[r2SCAN] Ag2CuAsTe4 (space group I-4, no. 82): energy of formation = 0.0 eV/atom
[r2SCAN] Ti3Nb (space group Pmmn, no. 59), shear strain of +0.75% between the [100] and [010] directions: density of states within about 0.2 eV of the Fermi level = 1.181 states/eV per atom, energy relative to the unstrained cell = 0.118 meV/atom, shear stress = 0.279 GPa
[PET-OMAD-S+D3(BJ) (machine-learned potential)] In3Ga2P4As (space group I-4m2, no. 119), at 1.5 gigapascals: volume = 23 Å³/atom
[AM05] Mg12Zn2In3Ga (space group P-6), +2% biaxial strain in the (10-10) plane: calculated band gap = 0.0 eV
[MACE-MPA-0 (machine-learned potential)] ScRhSi (space group Pnma, no. 62): energy of formation = -1.1 eV/atom
[r2SCAN] VPO5 (space group P4/nmm, no. 129), initial symmetry P4/n (remark: doubtful: two programs disagree under PBEsol): lattice constant c = 4.229 Å
[PBEsol] SnAg2SbBi2 (space group Cm): volume = 27 Å³/atom
[r2SCAN] CsAgCdSe2 (space group I-4m2): hole mass (harmonic mean over directions) = 0.580 m_e, median energy of the optical transitions = 5.510 eV
[HISS] PdFe2CoNi (space group P4mm, no. 99): net moment = 1.9 μB/atom
[MACE-MPA-0 (machine-learned potential)] Pd3Cd4 (space group Immm, no. 71): bulk modulus = 84 GPa
[r2SCAN] Ti4AgAl5 (space group P4/mmm), +0.8% uniaxial strain along [001]: lattice constant a = 2.830 Å, lattice constant c = 20.14 Å, density = 4.471 g/cm³, mean distance to the nearest neighbour = 2.818 Å, shortest distance from Ag to its first shell of neighbours = 2.830 Å, longest distance from Ag to its first shell of neighbours = 2.846 Å
[PBEsol] Sr2WAgO6 (space group C2/m, no. 12), uniaxial [001] strain of +2.4%: volume = 14 Å³/atom
[PBEsol] chalcopyrite AgAlSe2, [110] axis strained by +1.6%, remaining dimensions unchanged: calculated smallest direct gap = 1.030 eV; vs lab value: unstrained AgAlSe2 (I-42d): band gap = 2.55 eV
[PBEsol] Heusler TiCo2Sn (space group Fm-3m, no. 225), under biaxial strain of +1.5% in the (110) plane: density = 8.576 g/cm³, mean distance to the nearest neighbour = 2.589 Å, shortest distance from Ti to its first shell of neighbours = 2.585 Å, longest distance from Ti to its first shell of neighbours = 2.646 Å, strain normal to the (110) plane = -1.179 %; vs lab value: unstrained TiCo2Sn (AlCu2Mn type, Fm-3m): density = 8.49 g/cm³ (X-ray density)
[MACE-MPA-0 (machine-learned potential)] Ag2CuAsS4 (space group Fmm2, no. 42): energy relative to the I-4 order = 27.27 meV/atom
[PBEsol] CrRh2In (space group I4/mmm, no. 139): energy of formation = -0.2 eV/atom
[HSE06] Tl3SeO3F3 (space group R3m, no. 160): onset of strong absorption (10 per μm) = 3.843 eV, reflectance at 589 nm = 10.59 %, refractive index at 589 nm = 1.965, extinction coefficient at 589 nm = 0.000, refractive index at 193 nm = 2.120, extinction coefficient at 193 nm = 0.880
[PBEsol+DMFT] Ba3SrFe2Se9 (space group P3m1, no. 156) (remark: not the ground state): largest lasting moment of a d shell in the paramagnet = 2.856 μB, largest instantaneous moment of a d shell = 3.027 μB
[r2SCAN] KCN5O2 (space group Cc), -1% biaxial strain in the (001) plane (remark: doubtful): hole mass (harmonic mean over directions) = 5.254 m_e
[r2SCAN] Fe2Co7Pt3 (space group Cm, no. 8), under biaxial strain of -3% in the (001) plane: net moment = 1.6 μB/atom
[mBEEF] UAsSe (space group P4/nmm, no. 129): energy of formation = -0.9 eV/atom
[MS0] Au5Al (space group P4/mmm), +1.6% biaxial strain in the (001) plane: volume = 17 Å³/atom
[HSE06] NaLiGe2Cl6 (space group R3, no. 146): mean electron mass = 0.88 m_e
[PBEsol] GeSc2Se2Te2 (space group R-3m, no. 166): energy of formation = -0.5 eV/atom
[MACE-MPA-0 (machine-learned potential)] SnHg3Se4 (space group I-42m) (remark: without LO-TO splitting): top optical phonon = 130 cm-1
[rVV10] C10H24P2O4 (space group C2/m) (remark: doubtful): hole mass (harmonic mean over directions) = 3.119 m_e
[rVV10] B2 CoSi, collinear AFM, moments changing sign from one (001) plane to the next: net moment = 0.0 μB/atom
[PBEsol] Pb2SnMgTe4 (space group R-3m, no. 166): energy of formation = -0.5 eV/atom
[PBEsol] ZnTe (space group P6_3mc, no. 186), under biaxial strain of +2% in the (0001) plane: energy relative to the unstrained cell = 6.443 meV/atom, mean in-plane stress, positive in tension = 2.001 GPa
[HSE06] Au3Cu7 (space group C2/m, no. 12), [100] axis strained by +2.4%, remaining dimensions unchanged: calculated band gap = 0.0 eV
[r2SCAN+rVV10] CoRuAgCu (space group Pmm2, no. 25): volume = 13 Å³/atom
[r2SCAN] Ni2AuSn (space group F-43m, no. 216): volume = 15 Å³/atom